Simulation summary

tetragonal Sr2Ca2In2N (110) in I41/amd, #141, 9.1 Å slab by PBEsol -> electronic DOS in a window of about ±0.2 eV centered on the Fermi energy 0.441 states/eV per atom
YScPd in P-62m, (10-10) surface, 18.3 Å film by PBEsol -> electronic DOS in a window of about ±0.2 eV centered on the Fermi energy 1.269 states/eV per atom
SrAg2GaS4, thin film exposing the (100) face, ≈10-Å-thick layer with the outermost S substituted by Te, indices in the ordered crystal's lattice basis by HSE06 -> calculated bandgap energy 0.0 eV
cubic SmN in Fm-3m, #225 by PBEsol -> elastic modulus C44 82.61 GPa, largest on-site spin moment 5.037 Bohr magnetons, Poisson's ratio (Hill) 0.241, longitudinal acoustic velocity (polycrystalline average) 5.348 km s⁻¹, polycrystalline transverse sound velocity 3.125 km s⁻¹, θD^el 416.1 K; vs experiment: ordered moment 0.035 μB (for Sm)
orthorhombic TiNbWRu in Pmmm, #47, neutral point defect Nb_Ru, 32-atom supercell by LDA -> electronic DOS in a window of about ±0.4 eV centered on the Fermi energy 0.698 states/eV per atom
Ta2W3C5 in P-6m2, neutral W-on-Ta antisite, 40-atom cell by r²SCAN+rVV10 -> electronic DOS in a window of about ±0.4 eV centered on the Fermi energy 0.381 states/eV per atom
monoclinic AgGaTe2 (010) in P21/c, #14, 4.1 Å slab by HSE06 -> calculated smallest direct gap 2.630 eV; vs experiment: bulk AgGaTe2 (chalcopyrite, I-42d): band gap 1.35 eV
monoclinic Zn2SnAs3 (010) in Cc, #9, 18.3 Å slab by PBEsol -> surface energy γ 0.7 J/m²
orthorhombic Mo2VReTe8 in Pmm2, #25, point defect Br_Te (next to 2 Mo and 1 Re), x_Br = 6.25% by MS-PBEl -> electronic DOS in a window of about ±0.4 eV centered on the Fermi energy 0.396 states/eV per atom, spin polarization ratio near the Fermi energy -17.14 %, net μ_spin per cell 2.238 Bohr magnetons, largest on-site spin moment 1.096 Bohr magnetons
Sr2AlNbO6 in Fm-3m, Na substituting for Nb, 1 in 4 by r2SCAN -> energy of substitution 13.7 eV
tetragonal Cs2NaLiSe2 in P-4m2, #115 by r2SCAN -> compression modulus 21 GPa
tetragonal Zr3Pd2Al in P4/mmm, #123 by HSE06 (remark: doubtful: it includes the strain energy of another functional's geometry) -> E_form -0.6 eV atom⁻¹
monoclinic LaRuSi2 (010) in P21/m, #11, 10.2 Å slab by r²SCAN+SOC -> electronic DOS in a window of about ±0.2 eV centered on the Fermi energy 0.448 states/eV per atom
trigonal Ca2RuZn6 (0001) in P-3m1, #164, 5.8 Å slab by SG4 -> electronic DOS in a window of about ±0.2 eV centered on the Fermi energy 0.594 states/eV per atom
orthorhombic MgPt4Ni3Pd in Fmm2, #42 by MACE-MPA-0 (machine-learned potential) -> E_form -0.2 eV atom⁻¹
orthorhombic LiH2AsOF6 in Imma, #74, point defect Mn_Li, 1 out of 4 by PBEsol (remark: doubtful: two programs disagree under PBEsol) -> energy of substitution 3.2 eV